* monoclinic TiCr₂O₅ (C2/c): r²SCAN+U bulk modulus B 204 GPa
* triclinic C₂₀H₁₂N₂O₄Pb (P1̄): r²SCAN+rVV10 bulk modulus B 14 GPa
* tetragonal Pd₄Ca₂GeSb₃ (P4̄m2): r2SCAN meta-GGA bulk modulus B 88 GPa
* rhombohedral Fe₇Zr₃B₂ (R3̄m): r2SCAN meta-GGA bulk modulus B 156 GPa
* CaLa2GaO (P4/mmm): r2SCAN meta-GGA bulk modulus B 67 GPa
* rhombohedral IrIn₆O₁₂ (R3̄): r2SCAN meta-GGA bulk modulus B 170 GPa
* orthorhombic MgCuRbSe₂ (Cmme): r²SCAN+rVV10 bulk modulus B 25 GPa
* Sr2PdCu3As4 (P-4m2): r2SCAN meta-GGA bulk modulus B 86 GPa
* tetragonal RuCoTiSc (P4mm): r2SCAN meta-GGA bulk modulus B 154 GPa
* AgPt2Se4 (P2/m): r2SCAN meta-GGA bulk modulus B 76 GPa
* tetragonal InPd₅As (P4/mmm): r2SCAN meta-GGA bulk modulus B 161 GPa
* monoclinic MoLaSr₂O₆ (C2/m): r²SCAN+U bulk modulus B 129 GPa
* Pd2Pt2Cu (Immm): r2SCAN meta-GGA bulk modulus B 213 GPa
* Ca3Ga5 (Cmcm): r2SCAN meta-GGA bulk modulus B 53 GPa
* tetragonal Ga₂IrRhBa (I4̄m2): r2SCAN meta-GGA bulk modulus B 62 GPa
* tetragonal PtIrLa₂C (P4/mmm): r2SCAN meta-GGA bulk modulus B 116 GPa
* monoclinic BiY₆Sb₃As₂ (C2/m): r²SCAN+rVV10 bulk modulus B 70 GPa
* tetragonal In₃ScLa₄ (I4/mmm): r2SCAN meta-GGA bulk modulus B 41 GPa
* trigonal GaYGe (P3m1): r2SCAN meta-GGA bulk modulus B 76 GPa
* orthorhombic RhV₂Nb (Ama2): r2SCAN meta-GGA bulk modulus B 223 GPa
* triclinic C₁₄H₁₃Ag₂NO₅P₂ (P1̄): r²SCAN+rVV10 bulk modulus B 14 GPa
* Be2GeSiN4 (I-4): r2SCAN meta-GGA bulk modulus B 223 GPa
* orthorhombic IrScBi₂O₈ (Cmmm): r2SCAN meta-GGA bulk modulus B 135 GPa
* α-MnMoO4-type chromium vanadate: r²SCAN+U bulk modulus B 163 GPa; vs measured: CrVO4 (orthorhombic CrVO4-type (phase III), Cmcm): bulk modulus 63 GPa (300 K, high-pressure powder XRD)
* triclinic Ni₂Mn₃FeP₆O₂₄ (P1): r²SCAN+U bulk modulus B 150 GPa
* Nb6PtAu (Pm-3): r2SCAN meta-GGA bulk modulus B 205 GPa
* monoclinic Sn₂CoMg₂ (P2₁/m): r2SCAN meta-GGA bulk modulus B 58 GPa
* tetragonal In₅PtSc (P4/mmm): r2SCAN meta-GGA bulk modulus B 79 GPa
* cubic SnCoSb (F4̄3m): r2SCAN meta-GGA bulk modulus B 105 GPa
* rhombohedral BeZnTe₂ (R3m): r²SCAN+rVV10 bulk modulus B 56 GPa
* Sc3CoPt2 (Cmmm): r2SCAN meta-GGA bulk modulus B 134 GPa
* C10H8N2S (P-1): r²SCAN+rVV10 bulk modulus B 13 GPa